DFT results

HfTi2V2N5 [R-3m] (+1.6% uniaxial strain along [0001]) was studied in PBEsol, where its volume equals 9 Å³/atom. Within MACE-MPA-0+D3(BJ) (machine-learned potential), TiSiO$_{4}$ [P2] is found to have a volume of 15 Å³/atom. ordered Mg$_{0.8}$Zn$_{0.2}$O [R$\bar{3}$m] was studied in PBEsol, where its volume equals 9 Å³/atom. Within r2SCAN, C49 HfSi$_{2}$ is found to have a volume of 16 Å³/atom. In experiments on it, the volume is 16.23 Å³/atom (diffraction). Within PBEsol, AgCl [P6$_{3}$mc] is found to have a volume of 25 Å³/atom. In experiments on AgCl (Fm-3m), the volume is 21.33 Å³/atom (diffraction). Within PET-OMat-S (machine-learned potential), ordered HgS$_{0.5}$Se$_{0.5}$ [P1] is found to have a volume of 29 Å³/atom. BiAsS$_{2}$ [P3m1] was studied in vdW-DF-cx, where its volume equals 24 Å³/atom. Within PBE, cubic SbK$_{3}$ is found to have a volume of 39 Å³/atom. When it is measured, the volume is 38.29 Å³/atom (diffraction). HgO [F$\bar{4}$3m] was studied in CHGNet 0.3.0 (machine-learned potential), where its volume equals 18 Å³/atom. As measured, HgO (Imm2) has a volume of 16.13 Å³/atom (diffraction). Within TPSS, SnAgLi$_{2}$ [F$\bar{4}$3m] (P = 5 GPa) is found to have a volume of 16 Å³/atom. When SnAgLi2 (F-43m) at ambient pressure is measured, the volume is 17.58 Å³/atom (diffraction). Within PBEsol, HgLa$_{2}$GeO$_{6}$ [P4/mmm] is found to have a volume of 14 Å³/atom. Mg$_{2}$PCl [R3m] was studied in rev-vdW-DF2, where its volume equals 26 Å³/atom. Al2PBr [P4/mmm] was studied in PBEsol, where its volume equals 18 Å³/atom. A15 SnZr$_{3}$ [Pm$\bar{3}$n] was studied in PBE, where its volume equals 23 Å³/atom. Experiment gives it a volume of 22.31 Å³/atom (diffraction). Within SevenNet-l3i5 (machine-learned potential), In3AlP2Sb2 [R3m] is found to have a volume of 30 Å³/atom. SnTi$_{2}$PbO$_{6}$ [P4/mmm] was studied in PBEsol, where its volume equals 12 Å³/atom.